Calculated properties

1. rocksalt BaO: GW (G0W0@PBE) calculated energy gap 3.29 eV; vs expt.: band gap 4.2 eV (single crystal)
2. tetragonal SnGeO2 (space group P4/nmm): MACE-MPA-0 (machine-learned potential) (remark: doubtful: it includes the strain energy of another functional's geometry) enthalpy of formation -1.25 eV per atom
3. orthorhombic ZrGe2 (space group Cmcm): DFT (PBEsol) a 3.792 angstrom, b lattice parameter 14.88 angstrom, c lattice constant 3.771 angstrom, mass per unit volume 7.385 g/cc, average distance from each atom to its closest neighbor 2.675 angstrom, shortest Zr–neighbor distance in the first coordination shell 2.754 angstrom; vs expt.: a = 3.789, b = 14.975, c = 3.761 Å (cell quoted from the structure determination in Acta Cryst. 10, on the paper's own axes)
4. InLu3O6 (space group Pm): SevenNet-0 (machine-learned potential) average volume per atom 14.1 Å³ per atom
5. GeBi2Te4, sheet, +1.6% biaxial strain in its plane: HSE06@PBE (remark: doubtful) valence band maximum below the vacuum level 5.53 eV
6. tetragonal Ca2TiMnO6 (space group P4/mmm), lattice parameters set to Sr2TiMnO6 values: DFT-LDA average distance from each atom to its closest neighbor 2.032 angstrom, average of the 12 shortest interatomic distances from the Ca site 2.691 angstrom
7. monoclinic LaScSi2O7 (space group C2): DFT (PBE) electron effective mass 2.18 m_e
8. monoclinic Sr3Ti4Mn2O15 (space group C2/m): PBE+U average volume per atom 12.4 Å³ per atom
9. monoclinic Nb2WMoO8 (space group C2/m), +1.6% (100) biaxial strain: DFT (PBE) calculated energy gap 0.00 eV
10. trigonal CuFeOSe (space group P3m1): DFT (PBE) (remark: not the ground state) enthalpy of formation -0.40 eV per atom
11. cubic Cd4SnSiO8 (space group F-43m): PBE+D3(BJ) calculated energy gap 0.59 eV
12. diamond-cubic Ge: DFT (PBEsol) average volume per atom 23.2 Å³ per atom; vs expt.: volume 22.64 Å³/atom (298 K, diffraction)
13. rhombohedral Al4HfZrC5 (space group R3m), pressurized to 4.5 GPa: DFT-LDA a 3.280 angstrom, c lattice constant 40.19 angstrom, mass per unit volume 5.823 g/cc, average distance from each atom to its closest neighbor 2.053 angstrom, shortest Al–neighbor distance in the first coordination shell 1.914 angstrom, maximum first-shell Al–neighbour separation r_max 2.141 angstrom
14. hexagonal HfVN2 (space group P-6m2), +2.4% (0001) biaxial strain: DFT (PBEsol) (remark: without LO-TO splitting) highest phonon wavenumber at q = 0 (without LO–TO splitting) 657 cm^-1
15. orthorhombic Cs4ClBr3 (space group Cmmm), -1.5% (001) biaxial strain: RPBE+D3 calculated energy gap 4.73 eV
16. rhombohedral Mn2Te3 (space group R-3c), -0.8% (0001) biaxial strain: DFT (PBEsol) calculated energy gap 0.00 eV
17. Al5P4As (space group I-4), +1.2% uniaxial strain along [001]: DFT (PBEsol) elastic strain energy 0.754 meV per atom, applied uniaxial stress (σ > 0 for tension) 0.995 GPa
18. Pt4S4Te3Se, ultrathin sheet: HSE06 hybrid DFT calculated min. direct gap 1.778 eV
19. monoclinic Na4AuBiS4 (space group C2/m): DFT (PBEsol) average volume per atom 24.0 Å³ per atom
20. tetragonal Hf3NbO8 (space group P-4m2), -2% (001) biaxial strain: DFT (PBE) strain perpendicular to the (001) plane 1.141 %
21. orthorhombic Ag5In3Bi4 (space group Pmm2): DFT (PBE) (remark: doubtful: it relaxed to a cell whose proportions differ from the given one's by over 8%) enthalpy of formation 0.09 eV per atom
22. Zn4SeTe3 (space group Pmm2): PET-OMAD-S+D3(BJ) (machine-learned potential) lowest zone-centre optic mode frequency (negative when imaginary) 45.76 cm^-1
23. Ag4I3Cl (space group Pm-3m): PET-MAD-S 1.6+D3(BJ) (machine-learned potential) (remark: without LO-TO splitting) highest phonon wavenumber at q = 0 (without LO–TO splitting) 129 cm^-1
24. ZrHfTi2O8 (space group P-1): DFT (PBE) a 4.782 angstrom, b lattice parameter 5.662 angstrom, c lattice constant 5.677 angstrom, mass per unit volume 5.808 g/cc, average distance from each atom to its closest neighbor 1.987 angstrom, shortest Ti–neighbor distance in the first coordination shell 1.953 angstrom